We ran r2SCAN on Ca2Co2Ir3B4 (space group Fmmm) and found that its volume is 12.8 Å³/atom. We ran r²SCAN+rVV10 on KV5Te8 (space group C2/m) and found that its volume is 26.4 Å³/atom. When Co4RhGa5 (space group P4/mmm) is calculated with r2SCAN, the volume is 12.0 Å³/atom. When orthorhombic Sr₃Mg₁₁ (space group Immm) is calculated with r2SCAN, the volume is 29.3 Å³/atom. We ran r2SCAN on tetragonal Sc₄MgZn₃ (space group P4/mmm) and found that its volume is 19.7 Å³/atom. When cubic La₄AsS₃ (space group Pm3̄m) is calculated with r²SCAN+rVV10, the volume is 26.3 Å³/atom. When tetragonal Ag₂ZnIn (space group P4/mmm) is calculated with r2SCAN, the volume is 17.8 Å³/atom. We ran r2SCAN on tetragonal Ir₂InGa (space group P4/mmm) and found that its volume is 15.3 Å³/atom. We ran r2SCAN on monoclinic Rb₂ScF₅ (space group C2/m) and found that its volume is 17.3 Å³/atom. When quadruple perovskite PrCu₃Fe₄O₁₂ is calculated with r²SCAN+U, the volume is 10.2 Å³/atom. As measured, it has a volume of 10.11 Å³/atom (100 K, diffraction). When orthorhombic NiCu₅Zn₆ (space group Cmmm) is calculated with r2SCAN, the volume is 12.3 Å³/atom. We ran r2SCAN on ScZrAs2 (space group I41/amd) and found that its volume is 20.3 Å³/atom. We ran r2SCAN on Ni2HfAl (space group P63/mmc) and found that its volume is 14.2 Å³/atom. When hexagonal SmPdSb (space group P6₃/mmc) is calculated with r2SCAN, the volume is 23.7 Å³/atom. When tetragonal In₃Ga₁₂Sn (space group P4/mmm) is calculated with r2SCAN, the volume is 20.5 Å³/atom. We ran r2SCAN on rhombohedral Tl₂NpTa₃O₁₂ (space group R3̄m) and found that its volume is 16.4 Å³/atom. We ran r2SCAN on orthorhombic TlIn₃F₁₀ (space group Pmma) and found that its volume is 14.8 Å³/atom. When tetragonal LaAg₂As₂ (space group I4/mmm) is calculated with r2SCAN, the volume is 21.6 Å³/atom. When Ti4NbC3N2 (space group R-3m) is calculated with r2SCAN, the volume is 10.1 Å³/atom. We ran r2SCAN on LaVO4 (space group P4/nbm) and found that its volume is 13.4 Å³/atom. Experimentally, LaVO4 (P21/c) has a volume of 13.91 Å³/atom (diffraction). When monoclinic C₂H₂N₄O₃ (space group P2₁/c) is calculated with r²SCAN+rVV10, the volume is 9.8 Å³/atom. Experimentally, it has a volume of 10.26 Å³/atom (150 K, diffraction). We ran r2SCAN on tetragonal SrMg₂AuSn (space group I4mm) and found that its volume is 25.7 Å³/atom. When cubic Hf₂RuRh (space group Fm3̄m) is calculated with r2SCAN, the volume is 17.0 Å³/atom. When hexagonal Ca₃SbN (space group P6₃/mmc) is calculated with r2SCAN, the volume is 24.1 Å³/atom. Measurements on Ca3SbN (Pm-3m) find a volume of 22.87 Å³/atom (diffraction).